Computed values

Q: What does PET-OMat-S (machine-learned potential) give for rhombohedral V₂Ti₅ in R-3m (remark: without LO-TO splitting)?
A: The highest Γ-point phonon frequency is 253 cm-1.

Q: What does WC give for LaCuGe in P-6m2 (remark: without LO-TO splitting)?
A: The highest Γ-point phonon frequency is 228 cm-1.

Q: What does MACE-MPA-0 (machine-learned potential) give for tetragonal InAu₂Gd₂ in P4/mbm (remark: without LO-TO splitting)?
A: The highest Γ-point phonon frequency is 131 cm-1.

Q: What does PET-OMAD-S (machine-learned potential) give for monoclinic W₂ZrMoC₄ in P2/m (remark: without LO-TO splitting)?
A: The highest Γ-point phonon frequency is 729 cm-1.

Task: estimate the GGA-PBEsol result for monoclinic Y₄H₁₁F in Cm (remark: without LO-TO splitting).
Answer: highest Γ-point phonon frequency 1438 cm-1

Task: estimate the SevenNet-l3i5 (machine-learned potential) result for tetragonal MgBaO₂ in P4/nmm (remark: without LO-TO splitting).
Answer: highest Γ-point phonon frequency 507 cm-1

Task: estimate the PET-OMat-S (machine-learned potential) result for BeCd4S5 in R3m (remark: without LO-TO splitting).
Answer: highest Γ-point phonon frequency 597 cm-1

Task: estimate the GGA-PBEsol result for FeCo4Ni3 in Pmm2 (remark: without LO-TO splitting).
Answer: highest Γ-point phonon frequency 280 cm-1

Task: estimate the MACE-MPA-0 (machine-learned potential) result for cubic GaRhFeZr in F-43m (remark: without LO-TO splitting).
Answer: highest Γ-point phonon frequency 199 cm-1

Task: estimate the SevenNet-l3i5+D3(BJ) (machine-learned potential) result for ScAgSe2 in C2/m (remark: without LO-TO splitting).
Answer: highest Γ-point phonon frequency 262 cm-1

Task: estimate the GGA-PBEsol result for trigonal TiNa₂F₆ in P-31m (remark: without LO-TO splitting).
Answer: highest Γ-point phonon frequency 592 cm-1

Task: estimate the PET-OMat-S (machine-learned potential) result for hexagonal Fe₆TiGe₄Si₂ in P6/mmm (remark: without LO-TO splitting).
Answer: highest Γ-point phonon frequency 442 cm-1

Task: estimate the PET-OMat-S (machine-learned potential) result for tetragonal AlNi₂NaSe₄ in I-42m (remark: without LO-TO splitting).
Answer: highest Γ-point phonon frequency 331 cm-1

Q: What does MACE-MPA-0 (machine-learned potential) give for rhombohedral Co₃PtNbTa in R3m (remark: without LO-TO splitting)?
A: The highest Γ-point phonon frequency is 311 cm-1.

Q: What does HSE give for HfTaAl in P63/mmc (remark: without LO-TO splitting)?
A: The highest Γ-point phonon frequency is 343 cm-1.

Task: estimate the GGA-PBEsol result for trigonal BiMnKCl₆ in P312 (remark: without LO-TO splitting).
Answer: highest Γ-point phonon frequency 250 cm-1

Task: estimate the SevenNet-0 (machine-learned potential) result for orthorhombic Sb₄N₆Se in Pnnm (remark: without LO-TO splitting).
Answer: highest Γ-point phonon frequency 769 cm-1

Q: What does rev-vdW-DF2 give for monoclinic SnTeSe₄ in C2/m (remark: without LO-TO splitting)?
A: The highest Γ-point phonon frequency is 228 cm-1.

Q: What does PET-OMat-S (machine-learned potential) give for tetragonal OsTa₄ in I4/m (remark: without LO-TO splitting)?
A: The highest Γ-point phonon frequency is 195 cm-1.

Q: What does PET-OMat-S (machine-learned potential) give for FeAuSb4 in P2/m (remark: without LO-TO splitting)?
A: The highest Γ-point phonon frequency is 267 cm-1.

Q: What does LDA give for cubic RuNbLiGe in F-43m (remark: without LO-TO splitting)?
A: The highest Γ-point phonon frequency is 447 cm-1.

Q: What does rVV10 give for ZrMo2Se8 in P-3m1 (remark: without LO-TO splitting)?
A: The highest Γ-point phonon frequency is 349 cm-1.

Q: What does r²SCAN give for tetragonal CuPt₆Fe in P4/mmm (remark: without LO-TO splitting)?
A: The highest Γ-point phonon frequency is 200 cm-1.

Experiment gives KCNSe (P21/c) a highest zone-centre phonon of 2074 cm⁻¹ (powder, Raman).
Task: estimate the GGA-PBEsol result for orthorhombic KCNSe in Pbcm (remark: without LO-TO splitting).
Answer: highest Γ-point phonon frequency 2049 cm-1

Task: estimate the PET-OMat-S (machine-learned potential) result for KAg2TlSe2 in P-3m1 (remark: without LO-TO splitting).
Answer: highest Γ-point phonon frequency 144 cm-1

Q: What does rVV10 give for monoclinic C₂H₆Hg₂O₆S₂ in C2/c (under 6 GPa pressure) (remark: without LO-TO splitting)?
A: The highest Γ-point phonon frequency is 3128 cm-1.

Q: What does r²SCAN give for Sr3Al2Cd4 in C2/m (remark: without LO-TO splitting)?
A: The highest Γ-point phonon frequency is 242 cm-1.

Q: What does PET-OMat-S (machine-learned potential) give for orthorhombic SnInAu₆ in Cmmm (remark: without LO-TO splitting)?
A: The highest Γ-point phonon frequency is 151 cm-1.

Q: What does PET-OMAD-S (machine-learned potential) give for a two-dimensional structure of SnS₂ (remark: without LO-TO splitting)?
A: The highest Γ-point phonon frequency is 351 cm-1.

Q: What does MACE-MPA-0 (machine-learned potential) give for Cd3Y3RhCuZn in P-62c (remark: without LO-TO splitting)?
A: The highest Γ-point phonon frequency is 164 cm-1.

Task: estimate the HSE result for orthorhombic NiRu₅W₂ in Amm2 (remark: without LO-TO splitting).
Answer: highest Γ-point phonon frequency 285 cm-1

Task: estimate the r²SCAN result for BaLiSi in P63/mmc (remark: doubtful: it relaxed to a cell whose proportions differ from the given one's by over 8%; without LO-TO splitting).
Answer: highest Γ-point phonon frequency 302 cm-1